DFT results

BaTiS3 (space group Cc)
functional: DFT-r2SCAN
mh* at 20° from [101]: 2.4 m₀
hole mass transverse to that direction: 0.74 m₀

bismuth aluminum sulfide BiAlS3 (space group P2_1/c)
functional: r2SCAN shifted to the HSE06 gap + SOC
theoretical E_onset − Eg: 0.14 eV
direct optical absorption onset E_onset at 10 μm⁻¹: 2.66 eV
α_direct at λ = 589 nm: 0.00 per μm
theoretical maximum power conversion efficiency of a 0.5 μm thick solar cell from direct absorption: 11.5 %

Pt6AgZn10 (space group P-31m)
functional: DFT-r2SCAN
imaginary part of the interband dielectric function at 3 eV: 8.5
imaginary part of the interband dielectric function at 5 eV: 6.4

LaWFe11 intermetallic (space group Imm2)
functional: DFT-r2SCAN
magnetic moment: 2.04 Bohr magnetons per atom

FrLiMnS2 (space group I-4m2)
functional: r2SCAN+rVV10
mean atomic volume: 24.1 Å³/atom

potassium titanium chloride KTi2Cl7 (space group P2_1/m)
functional: DFT-HSE06
magnitude of the largest Ti magnetic moment within atomic spheres: 0.78 Bohr magnetons

TlSr4Fe2O9 (space group Fmm2)
functional: r2SCAN+U
largest on-site spin moment (sphere-integrated): 3.63 Bohr magnetons
splitting between spin-up and spin-down bands averaged over the top 1 eV of filled states: 0.003 eV
avg. spin splitting (CBM to CBM + 1 eV): 0.00 eV
energy of the most stable non-altermagnetic spin configuration with respect to the most stable altermagnetic one: 1.2 meV per magnetic atom

Tl3(CO3)F (space group P6_3/m)
functional: DFT-r2SCAN
n-type DOS effective mass: 1.4 m₀
NC (300 K): 3.9e+19 cm⁻³
energy of the next conduction band above the lowest one: 0.36 eV
valence-band hole effective mass: 4.1 m₀
density-of-states mass md* for holes: 10 m₀
effective density of states at the valence band edge at 300 K: 8e+20 cm⁻³

Au5Zn4 intermetallic (space group P6_3/mcm)
functional: DFT-r2SCAN
DOS at EF: 0.26 per eV per atom

hafnium tantalum silicide HfTa2Si2 (space group P4/mbm)
functional: DFT-r2SCAN
Hf 5d electron count per atom (filled states): 3.2
barycentre of the filled part of the Hf 5d band referenced to the Fermi energy: -2.72 eV
Ta 5d electron count per atom (filled states): 4.2
barycentre of the filled part of the Ta 5d band referenced to the Fermi energy: -2.94 eV
Si 3p electron count per atom (filled states): 2.9
barycentre of the filled part of the Si 3p band referenced to the Fermi energy: -4.45 eV

C8H12MgN2O8 (space group P2_1/c)
functional: r2SCAN+rVV10
theoretical E_gap: 4.54 eV

Ti(HPO3)2 (space group P-3)
functional: r2SCAN+U+rVV10
absolute value of the nuclear quadrupole coupling constant of oxygen: 5.53 MHz
max. NQR freq. (O): 1.66 MHz

erbium osmium germanide Er4Os7Ge6 (space group Im-3m)
functional: DFT-r2SCAN
remark: 4f levels left out
theoretical SOC-corrected band gap: 0.00 eV

Sc5SiO5 (space group C2/m)
functional: DFT-r2SCAN
N_3d(EF) of Sc in states/(eV·Sc atom): 0.35
N_3p(EF) of Si in states/(eV·Si atom): 0.063
N_2p(EF) of O in states/(eV·O atom): 0.020

La2Rh3IrGe4 (space group P-4m2)
functional: DFT-r2SCAN
remark: metallic, and in good metals electrons carry most of the heat
ratio of bulk to shear moduli (K/G): 2.81
longitudinal elastic wave velocity (vl): 4.74 km s⁻¹
shear wave velocity: 2.33 km s⁻¹
average sound velocity: 2.62 km s⁻¹
Debye temperature: 294 K
κ_min: 0.75 W/m·K

Mg3Ga2Br8 (space group C2/m)
functional: r2SCAN+rVV10
enthalpy of formation: -1.29 eV/atom

ScCu8 intermetallic (space group I4/mmm)
functional: DFT-r2SCAN
λ at the reflectance dip: 500 nm
reflectivity at the dip: 45 %

Ca6PdAu5 (space group Cmmm)
functional: DFT-r2SCAN
small-sphere absorption in water over the 400–700 nm range: 37 μm²/μm³
small-sphere absorption in water over the 700–1350 nm range: 7.5 μm²/μm³

CrPdPt4 intermetallic (space group Pmmm)
functional: DFT-r2SCAN
ρλ along the worst axis: 11.3 ×10⁻¹⁶ Ω m²

Tl3Cr2USe6 (space group C2/m)
functional: r2SCAN+rVV10
average net Bader charge per Tl atom: 0.52 e
average net Bader charge per Cr atom: 1.21 e
average net Bader charge per U atom: 1.92 e
average net Bader charge per Se atom: -0.98 e

VW2Mo intermetallic (space group F-43m)
functional: DFT-r2SCAN
elastic stiffness constant C11: 486 GPa
elastic stiffness constant C12: 176 GPa
elastic stiffness constant C44: 102 GPa

BaCu(SeO3)2 (space group Pmn2_1)
functional: r2SCAN+U
mean atomic volume: 15.8 Å³/atom
observed: volume 15.73 Å³/atom (diffraction)

Ba2Ni9B6 (space group R-3c)
functional: DFT-r2SCAN
remark: metallic, and in good metals electrons carry most of the heat
ratio of bulk to shear moduli (K/G): 2.98
longitudinal elastic wave velocity (vl): 5.63 km s⁻¹
shear wave velocity: 2.71 km s⁻¹
average sound velocity: 3.04 km s⁻¹
Debye temperature: 394 K
κ_min: 1.2 W/m·K

sodium magnesium technetium nitride NaMg2TcN4 (space group Pmn2_1)
functional: DFT-r2SCAN
elastic stiffness constant C44: 38.8 GPa
elastic stiffness constant C55: 57.6 GPa
elastic stiffness constant C66: 59.3 GPa